DFT results

HSEsol+SOC gives Zr2TaVGe2 (Immm) a computed VBM–CBM gap of 0.00 eV.
PBEsol predicts that Nb3MoRu2 intermetallic (P4/mmm) (uniaxial strain ∥ [001]: -1.5%) has a computed VBM–CBM gap of 0.00 eV.
LDA gives PtNO2F6 (Cmmm) (at 4 GPa) a computed VBM–CBM gap of 0.00 eV.
HSE06 predicts that BaPbSnBiO6 (F-43m) has a computed VBM–CBM gap of 0.00 eV.
r2SCAN gives Al1 Cu1 S1 Te1 (Ama2) (remark: doubtful: the gap is so narrow that the bands may be crossed or inverted) a computed VBM–CBM gap of 0.12 eV.
r2SCAN0 gives Al3 Ca3 O14 Sn2 V1 (P321) a computed VBM–CBM gap of 4.37 eV.
PBEsol+DMFT gives CrCl3 (chromic chloride) (Pm-3m) (with the lattice vectors of MoCl3) a computed VBM–CBM gap of 0.96 eV. When unstrained CrCl3 (monoclinic layered, C2/m) is measured, the optical gap is 3.1 eV (optical transmission).
rSCAN gives C6 Mo2 Si3 Ti1 (P3m1) a computed VBM–CBM gap of 0.00 eV.
MS2 gives H1 Li3 Se1 (Pm-3m) a computed VBM–CBM gap of 4.15 eV.
LDA gives Ca7Bi3O2 (calcium bismuth oxide) (I4/mmm) ((001) in-plane biaxial strain of +2.4%) a computed VBM–CBM gap of 0.00 eV.
HSE06+D3(BJ) predicts that AlSe (P63mc) (on the lattice of GaSe) has a computed VBM–CBM gap of 1.68 eV.
evGW@r2SCAN gives KScIn2Br6 (potassium scandium indium bromide) (R3) (at 3 GPa) a computed VBM–CBM gap of 4.99 eV.
HSE12s gives Ge3 In2 S3 Te3 (R3m) a computed VBM–CBM gap of 0.00 eV.
PBEsol predicts that MnFe6Ge6 (manganese iron germanide) (P6/mmm) has a computed VBM–CBM gap of 0.00 eV.
LDA gives Sb2 Sc3 Te1 (P-3m1) (with the lattice vectors of Y3Sb2Te) a computed VBM–CBM gap of 0.00 eV.
PBEsol predicts that ordered Hf0.75Ti0.25O2 (Pmmm) (at 3 GPa) has a computed VBM–CBM gap of 1.71 eV.
PBEsol+DMFT predicts that FeIr4Mg3 (P4/mmm) has a computed VBM–CBM gap of 0.00 eV.
HSE06 predicts that CsKTl2Se4 (cesium potassium thallium selenide) (I4) has a computed VBM–CBM gap of 2.00 eV.
evGW0@r2SCAN predicts that As2 Se4 Sn1 Te1 (P1) (with the lattice vectors of Sb2SnTeSe4) has a computed VBM–CBM gap of 1.96 eV.
DD-PBE0 gives α-perfluoromethane (at 1 GPa) a computed VBM–CBM gap of 17.22 eV.
HSE06 gives C1 N1 Na1 O1 (Cmcm) (with the lattice vectors of AgNCO) a computed VBM–CBM gap of 6.28 eV.
WC gives ZrCoNi2Al4 intermetallic (P4/mmm) (with the lattice vectors of TiCoNi2Al4) a computed VBM–CBM gap of 0.00 eV.
LDA gives YNi2P2 (yttrium nickel phosphide) (Fddd) a computed VBM–CBM gap of 0.00 eV.
LC-ωPBE predicts that Cu2GaAlSe4 (Aem2) has a computed VBM–CBM gap of 5.48 eV. Experimentally, CuAl0.5Ga0.5Se2 (alloy) has a band gap of 2.21 eV (single crystal, 10 K, from A exciton series, wavelength-modulated reflectivity).
r2SCAN predicts that TaMoRh8 intermetallic (Cmmm) ((001) in-plane biaxial strain of +1%) has a computed VBM–CBM gap of 0.00 eV.
r2SCAN predicts that AgGaTe2 (silver gallium ditelluride) (I-42d) ((001) in-plane biaxial strain of +1.5%) has a computed VBM–CBM gap of 0.69 eV. Experiment gives unstrained AgGaTe2 (chalcopyrite, I-42d) a band gap of 1.31 eV (300 K, direct).
HSE06 predicts that PbHgSe2 (I-42d) has a computed VBM–CBM gap of 1.53 eV.
HSE06 predicts that CsMnCl3 (caesium manganese chloride) (Pm-3m) ((001) in-plane biaxial strain of +3%) has a computed VBM–CBM gap of 5.34 eV.
HSE06 gives Co2NiAl4 intermetallic (R-3m) a computed VBM–CBM gap of 0.00 eV.
HSE06 predicts that ZnSiN2 (zinc silicon nitride) (R3m) has a computed VBM–CBM gap of 1.98 eV.
HSE06 gives As4 Cd1 Mg1 Si2 (Aem2) a computed VBM–CBM gap of 0.23 eV.
r2SCAN+D3(BJ) gives V2TiMoS8 (Pmm2) a computed VBM–CBM gap of 0.00 eV.